MoVAlO₇ in P2₁, No. 4
functional: r2SCAN meta-GGA
density: 3.18 g/cm3
E_hull (compound itself excluded from the hull): 48 meV/atom
E_coh: 5.87 eV per atom

KOH in Cmc2₁, No. 36
functional: r2SCAN+rVV10
atomic volume: 13.2 A^3/atom
experiment: KOH (P21/c): volume = 14.04 Å³/atom (diffraction)

Ni₂ThH₂(101̄1) slab in P6/mmm, No. 191, ISPIN = 1
functional: r2SCAN+rVV10
workfunction: 3.72 eV

NiCoGe₂(101) slab in Pmn2₁, No. 31
functional: PET-MAD
ETS for H₂ dissociation (relaxed and evaluated with an ML potential): 0.03 eV
machine learning force field (MLFF) energy of nondissociative H₂ adsorption at MLFF-relaxed geometries: -0.09 eV
machine-learned force field (MLFF) energy of side-by-side H₂ dissociation products at MLFF-optimized geometries: -0.01 eV